compound	space group	case	functional	remark	computed band gap Eg [eV]	lab value
InPS₄	I-4, No. 82	P = 1 GPa	HSE06@PBE	-	3.30	InPS4 (I-4) at ambient pressure: band gap = 3.44 eV
Ga₂B₂N₃P	P3m1, No. 156	in the Al₂B₂N₃P lattice	PBE+D3(BJ)	-	0.00	-
ordered Ba₀.₅Ca₀.₅HfO₃	P4/mmm, No. 123	P = 10 GPa	LDA	-	3.57	-
NaAlMo₂O₈	P2, No. 3	in the AgAlMo₂O₈ lattice	HSE06@PBE	-	4.05	unstrained NaAlMo2O8 (monoclinic, C2/c): optical gap = 4.5 eV (ceramic, diffuse reflectance)
InBN₂	P-4m2, No. 115	-	SCAN	-	1.08	-
GeSc4Te7	P-3m1	-	PBE0	-	1.88	-
InGaO₃	R3c, No. 161	+1.5% equibiaxial strain in (11-20)	PBEsol	-	1.24	unstrained InGaO3 (β-Ga2O3 type, C2/m): band gap = 3.3 eV (approximate)
PbCdS₂	Cm, No. 8	-	r2SCAN+rVV10	doubtful: the gap is so narrow that the bands may be crossed or inverted	0.05	-
ordered CdZr₀.₅Ti₀.₅O₂S	I4mm, No. 107	-	HSE06	-	1.91	-
ordered Ge₀.₅Si₂.₅N₄	Pm, No. 6	uniaxial [010] strain of +2%, laterally clamped	LDA	-	3.58	-
Ca₂NBr	R-3m, No. 166	ε_biax = +2.25% in the (0001) plane, all other strains zero	LDA	-	2.43	-
TiTaSi4	C2/m	+0.5% biaxial strain in the (001) plane	PBE	-	0.00	-
InAlPSb	Pmm2	+1.5% biaxial strain in the (010) plane	HSE06	-	0.85	-
α-Sr₂VO₄	-	-	revPBE	-	0.00	Sr2VO4 (I4/mmm): band gap = 0.2 eV (film, optical conductivity)
ordered In₀.₅Al₀.₅P₀.₅As₀.₅	Pmm2, No. 25	-	PBEsol	-	1.04	-
Cu₃TaAs₂I₂	Cmm2, No. 35	+1.5% equibiaxial strain in (010)	HSE06	-	1.07	-